Cs2NiPo2 [Immm], (010) facet, 12.6 Å thick film by DFT (r2SCAN) => surface energy per unit area 0.3 J/m2
Ti8ZnSb2 [C2/m] by HISS => calculated bandgap energy 0.0 eV
KCdCO3F [P-6c2], neutral missing O atom, 42-site supercell by hybrid DFT (HSE06) => calculated maximum gap around the Fermi energy 3.846 eV, calculated E_LUMO − E_HOMO 3.846 eV [observed: undoped KCdCO3F (P-6m2): optical gap 5.46 eV (powder, UV-vis diffuse reflectance)]
HfPd9Zn2 [P4/mmm], Ag-on-Pd substitution (site 2 of 4), 1/36 substitution by DFT (r2SCAN) => unit cell dimension a 3.936 angstrom, cell parameter along the c axis 11.65 angstrom, average distance from the impurity site to the 12 nearest atoms 2.769 angstrom, volume change per atom 0.323 %
L21 ScPd2In, (110) facet, 9.2 Å thick film by PET-OMAD-S (machine-learned potential) => surface energy per unit area 1.2 J/m2
HgInPSe [R3m] by DFT (PBEsol) => minimum optical phonon frequency ω_min at the Γ point (imaginary modes negative) 30.46 cm⁻¹
cubic perovskite BaNbO3 [Pm-3m], Ge substituting for Nb, 7.14% Ge by hybrid DFT (HSE06) => D(E) averaged from about 0.4 eV below to about 0.4 eV above EF 0.202 states/eV per atom
YSc2N3 [Cmcm], (100) surface, 17.1 Å film by DFT (PBEsol) => VBM depth below vacuum 3.4 eV